crystal & symmetry & experiment & method & calculated band gap [eV] \\
\hline
trigonal CaGeN & P3̄m1 & - & hybrid DFT (HSE06) & 0.00 \\
hexagonal InAl₁₁O₁₇ & P6₃/mmc & - & hybrid DFT (HSE06) & 4.74 \\
orthorhombic In₅As₃S₃ & Pmm2 & - & hybrid DFT (HSE06) & 1.00 \\
rhombohedral Y₃MnCo₈ & R3m & - & DFT (r2SCAN) & 0.00 \\
orthorhombic Ba₃AlP₃ & Cmce & - & hybrid DFT (HSE06) & 1.32 \\
K2AgRhCl6 & P-3m1 & - & hybrid DFT (HSE06) & 2.83 \\
monoclinic SiC₄N₄H₁₀ & P2₁ & - & an optimally tuned hybrid & 9.32 \\
Zr3Al2N & P4132 & - & hybrid DFT (HSE06) & 0.00 \\
monoclinic PbZrO₄ & P2/c & - & hybrid DFT (HSE06) & 3.27 \\
orthorhombic InVO₄ & - & - & hybrid DFT (HSE06) & 4.70 \\
rhombohedral Gd₃InO₆ & R3̄ & - & hybrid DFT (HSE06) & 4.97 \\
sulvanite Cu₃NbS₄ & - & - & hybrid DFT (HSE06) & 2.61 \\
orthorhombic Si₂(CN₂)N₂ & Pba2 & - & r2SCAN+rVV10 & 5.06 \\
tetragonal CuHg₂InS₄ & I4̄ & - & hybrid DFT (HSE06) & 0.73 \\
orthorhombic SiSe & Pmna & - & DD-RSH-CAM with spin-orbit coupling & 1.56 \\
PbCrO4 & Pnma & PbCrO4 (monazite, monoclinic P21/n, P21/c): band gap 2.3 eV (optical absorption) & hybrid DFT (HSE06) & 2.96 \\
monoclinic Ni₁₁NbO₈(BO₃)₄ & C2/c & - & r2SCAN+U & 0.42 \\
triclinic LiV₄O₅F₇ & P1 & - & r2SCAN+U & 0.55 \\
Mg4HgS5 & R-3m & - & hybrid DFT (HSE06) & 1.79 \\
Ta12MoO33 & C2 & - & hybrid DFT (HSE06) & 3.71 \\
NaAlTi3O8 & Cm & - & hybrid DFT (HSE06) & 4.35 \\
BaSbTe3 & P212121 & - & hybrid DFT (HSE06) & 0.86 \\
Sr2VO4 & Fd-3m & Sr2VO4 (I4/mmm): band gap 0.2 eV (film, optical conductivity) & hybrid DFT (HSE06) & 1.97 \\
monoclinic NaCaTiTaO₆ & Pc & - & DFT (r2SCAN) & 2.98 \\